DFT results

Ca12Ga8Al3Si12AsN36 (#1); r²SCAN; density 3.91 g/cm3; energy above the convex hull of competing phases 45 meV/atom; E_coh per atom 5.23 eV atom⁻¹
vanadium beryllium silicide V3Be2Si (#63), (010) facet; r²SCAN; work function Φ 4.91 eV
titanium molybdenum boride TiMoB2 (#38); r²SCAN; shear modulus G 226 GPa; E-modulus 533 GPa
ordered Mg0.5Cd0.5Se (#122); r2SCAN+rVV10; density 4.50 g/cm3; energy above the convex hull of competing phases 13 meV/atom; E_coh per atom 3.22 eV atom⁻¹
thallium lutetium vanadium oxide TlLu3V4O16 (#115); r²SCAN; magnetic moment 0.00 μB/atom
Pd3Te2 (Cmcm), (110) surface; r²SCAN (remark: on (110), next to Pd); r2SCAN H2S* dissociation barrier 0.64 eV; energy barrier for dissociating gaseous H2S on the surface (r²SCAN) 0.21 eV; r²SCAN co-adsorption energy of adjacent H2S fragments 0.03 eV; transition-state (TS) energy for H2S splitting at the r2SCAN level 0.21 eV
Fe8Ga (R-3), (11-26) surface; r²SCAN; work function Φ 4.07 eV
Tl4Al6SiS13 (I-4c2); r²SCAN; E_form -1.08 eV atom⁻¹
Si (P41212); r2SCAN+rVV10; E_form 0.05 eV atom⁻¹
barium indium iodide BaInI3 (#62); r2SCAN+U ΔSCF, scaled to measurement; estimated energy of the first Ce³⁺ 4f–5d absorption band 3.15 eV
rubidium indium oxide RbInO2 (#33), (110) facet; r²SCAN; E_surf 0.70 J/m2
orthorhombic MgSiN2(210) surface (#33); r²SCAN (remark: may be polar); E_surf 2.33 J/m2
MnPd2Zn intermetallic (#139), (112) facet; r²SCAN (remark: on (112), with the saddle 0.32 eV below the gas); energy barrier for dissociating gaseous H2S on the surface (r²SCAN) 0.00 eV
Sr8Pd intermetallic (#225); r2SCAN+rVV10; density 2.98 g/cm3; energy above the convex hull of competing phases 3 meV/atom; E_coh per atom 2.38 eV atom⁻¹; density of states at the Fermi energy 0.65 per eV per atom
LaPt3 intermetallic (#221), (211) facet; r²SCAN; E_surf 1.20 J/m2
YNi4Zn (P-6m2); r²SCAN (remark: the magnetic order is undecided); largest atom-resolved magnetic moment 0.08 Bohr magnetons; saturation magnetisation μ_0M_s 0.03 T; abs(P(EF)) 23 %; energetic preference for ferromagnetism over the lowest-lying alternative ordering 0.0 meV per magnetic atom
In2WO4 (C2), (20-1) surface; r2SCAN+rVV10 (remark: perhaps lowered by a distortion); E_surf 0.28 J/m2
cobalt manganese vanadium oxide CoMn2V3O8 (#166); r²SCAN; volume 10.8 Å³ per atom
LiMgAl (Fddd); r²SCAN; theoretical Eg 0.00 eV
alpha-Na2MoO4; r2SCAN+rVV10; magnetic moment 0.00 μB/atom
Cu2ZnSiSe4 (P-42m); r²SCAN; incompressibility 72 GPa
palladium selenide Pd29Se4 (#111); r²SCAN (remark: the magnetic order is undecided); magnetic moment 0.22 μB/atom
K3Nb3O6(BO3)2 (#26); r²SCAN; volume 13.3 Å³ per atom; vs experiment: volume 13.17 Å³/atom (diffraction)
silver beryllium aluminum telluride AgBe2AlTe4 (#31); HSE; theoretical Eg^dir 2.67 eV
titanium osmium oxide Ti2OsO6 (#60); r²SCAN; shear modulus G 95 GPa; E-modulus 252 GPa
B2 AuCd(110) surface; RPBE; ΔE_O (RPBE) 1.61 eV; OOH adsorption energy (RPBE) 3.92 eV; energy of adsorption of O minus that of OOH using the Hammer–Hansen–Nørskov revised PBE (RPBE) functional -2.32 eV
titanium molybdenum nitride Ti9Mo6N14 (#193), (10-10) facet; r²SCAN; E_surf 2.36 J/m2
manganese iron germanide Mn9Fe11Ge12 (#189), double counting: fixed, kelvin: 600; r2SCAN+DMFT at 600 K with a fixed double counting, paramagnetic; DMFT gap in the paramagnetic phase 0.0 eV; largest long-lived local moment along one axis in paramagnetic DMFT 2.94 Bohr magnetons; largest instantaneous local magnetic moment along one axis from DMFT 3.25 Bohr magnetons
Li6ZnGeSi2Te2Se8 (#4); HSE; theoretical Eg 2.69 eV
Ti12Ta6B36H (#8), spin-unpolarized; r²SCAN; E_form -0.95 eV atom⁻¹
Na2TeO3 (#147), spin-unpolarized; r²SCAN; volume 15.1 Å³ per atom; vs experiment: Na2TeO3 (P21/c): volume 14.67 Å³/atom (diffraction)
scandium silicide ScSi2 (#63); r²SCAN; mean E_vac for a set of vacancies 1.85 eV